Computed values

HSE06 gives Pd4Zn3Al (I4/mmm) a density of states N(E) averaged over approximately EF ± 0.2 eV of 0.281 states/eV per atom.

HSE06 predicts that K3TeO3F3 (R3) ((0001) biaxial strain, ε = +3%) has a unit cell dimension a of 6.480 Å, a unit cell dimension c of 14.86 Å, a ρ of 3.225 g/cm^3, a ⟨dNN⟩ of 2.163 Å, a minimum distance from F to its nearest neighbors of 2.015 Å and a first-shell F bond distance (max.) of 2.015 Å.

PET-OMAD-S (machine-learned potential) predicts that CdHg2S2Se (R3m) ((0001) biaxial strain, ε = -1.5%) has a strain energy of 3.223 meV/atom and an average in-plane stress (tensile positive) of -1.317 GPa.

In experiments on GaN (P63mc), the band gap is 3.39 eV (bulk) and the Young's modulus is 308 GPa (single crystal). In experiments on GaN (wurtzite, P63mc), the shear modulus is 121 GPa (single crystal, indentation). HSEsol+SOC gives B1 GaN a theoretical direct band gap of 4.491 eV, a G_Hill of 175.3 GPa, a modulus of elasticity (Hill average) of 430.9 GPa, a second-order elastic constant C11 of 408.2 GPa, a second-order elastic constant C12 of 193.8 GPa and a second-order elastic constant C44 of 243.7 GPa.

HISS gives PrNiSi (P4/nmm) a magnetic moment of 0.82 μB per atom.

PBEsol+DMFT gives Nb3W6Ta2Mo (Immm) (under 4.5 GPa pressure) a theoretical VBM–CBM gap of 0.00 eV.

optPBE-vdW gives Co5CuP (P4/mmm) a density of states N(E) averaged over approximately EF ± 0.2 eV of 1.442 states/eV per atom, a spin polarization around the Fermi energy of -71.89 % and a largest atomic spin magnetic moment of 1.701 μB.

HSE06 predicts that NiAl5 (P-3m1) has a density of states N(E) averaged over approximately EF ± 0.2 eV of 0.303 states/eV per atom.

PET-OMat-S (machine-learned potential) predicts that V2Mn2FeAl (Cmcm) has a lowest ω_opt(Γ) (< 0 if imaginary) of 106.0 1/cm.

r2SCAN predicts that RbScGaF7 (Amm2) (+1.2% [001] uniaxial strain) has a strain energy of 0.408 meV/atom and a uniaxial tensile stress (negative in compression) of 1.167 GPa.

BEEF-vdW predicts that TaVAl6 (Amm2) (remark: doubtful: it includes the strain energy of another functional's geometry) has a total energy with respect to the P4/mmm-ordered phase of 1.508 meV/atom.

r2SCAN predicts that Au2HgSiS3Se (Cm) has a unit cell dimension a of 8.663 Å, a cell parameter along the b axis of 7.678 Å, a unit cell dimension c of 7.135 Å, a ρ of 6.914 g/cm^3, a ⟨dNN⟩ of 2.261 Å and an interaxial angle β in the conventional cell of 126.2 degrees.

r2SCAN predicts that TaNb6Au (Amm2) has a unit cell dimension a of 3.364 Å, a cell parameter along the b axis of 9.227 Å, a unit cell dimension c of 9.214 Å, a ρ of 10.86 g/cm^3 and a ⟨dNN⟩ of 2.828 Å.

r2SCAN predicts that MgCu2SiSe4 (Pmn2_1) (+1% [010] uniaxial strain, lateral dimensions fixed) has a CBM effective mass of 0.17 m0.

MACE-MPA-0 (machine-learned potential) gives Ti5WCu4 (P4/mmm) a G_Hill of 41.73 GPa, a modulus of elasticity (Hill average) of 112.3 GPa, a second-order elastic constant C11 of 159.7 GPa, a second-order elastic constant C12 of 119.7 GPa, a second-order elastic constant C13 of 105.7 GPa and a second-order elastic constant C33 of 129.4 GPa.

PBEsol+DMFT predicts that Mn2IrCo2PdGa2 (P-4m2) ((001) biaxial strain, ε = +1.2%) has a long-time d-shell moment in the paramagnet (maximum over sites) of 3.684 μB and a max. instantaneous d moment of 3.823 μB.

SevenNet-l3i5 (machine-learned potential) predicts that IrNi5 (P-62m) (under 16 GPa pressure) has a volume per atom of 10.9 Å³ per atom.

Experiment gives unstrained AgAlS2 (chalcopyrite, I-42d) a band gap of 3.13 eV. DD-RSH-CAM gives chalcopyrite AgAlS2 (I-42d) (+1.5% shear strain between [110] and [001]) a theoretical VBM–CBM gap of 3.67 eV.

r2SCAN gives RuWO5 (C2/c) a density of states N(E) averaged over approximately EF ± 0.4 eV of 0.519 states/eV per atom.

OFR2 predicts that ordered In0.8Ga0.2P (I-4) has a CBM effective mass of 0.07 m0.

HSE06 gives Zr2MgN (Cmcm) a ΔEf of -0.95 eV atom⁻¹.

In the lab, Ba2BiTaO6 (R-3) shows a band gap of 3.2 eV (film, 40 nm, optical absorption). WC predicts that monoclinic Ba2BiTaO6 has a theoretical VBM–CBM gap of 2.46 eV.

PBEsol gives Ni9ZnBi2 (P4/mmm) (remark: without LO-TO splitting) a maximum zone-center phonon frequency (no LO-TO splitting) of 265 1/cm.

EAM (force field) gives L12 Ni3Au a volume per atom of 12.4 Å³ per atom.

PBEsol predicts that CrIn2Se2S2 (Imma) (no spin) has a density of states N(E) averaged over approximately EF ± 0.4 eV of 0.801 states/eV per atom and an E − E(FM start) of 814.2 meV per Cr atom.

PBEsol predicts that K2PdHg2Cl8 (C2/m) (+3% biaxial strain parallel to (100), zero out-of-plane strain) has a strain energy of 2.945 meV/atom and an average in-plane stress (tensile positive) of 0.667 GPa.

MACE-MPA-0 (machine-learned potential) predicts that CrRh3 (Pm-3m) ((001) biaxial strain, ε = +2%) has a volume per atom of 14.1 Å³ per atom.

SevenNet-0 (machine-learned potential) gives NiPtCo6 (P4/nmm) a volume per atom of 11.5 Å³ per atom.

rev-vdW-DF2 predicts that Zr3S2SeTe3 (R3) has a volume per atom of 26.8 Å³ per atom.

SevenNet-l3i5 (machine-learned potential) predicts that Pb4CdSeTe4 (I4/mmm) has an incompressibility of 32 GPa.

HSE06 predicts that Pt2SnGeSe2 (P2_1) has a unit cell dimension a of 6.158 Å, a cell parameter along the b axis of 6.129 Å, a unit cell dimension c of 6.202 Å, a ρ of 10.50 g/cm^3, a ⟨dNN⟩ of 2.525 Å and an interaxial angle β in the conventional cell of 91.61 degrees.

HSE06 predicts that Ba2CuOsO6 (I4/m) ((001) biaxial strain, ε = -4.5%) (remark: doubtful: the run may have ended in a false, metastable or unconverged electronic or spin state) has a largest atomic spin magnetic moment of 1.308 μB.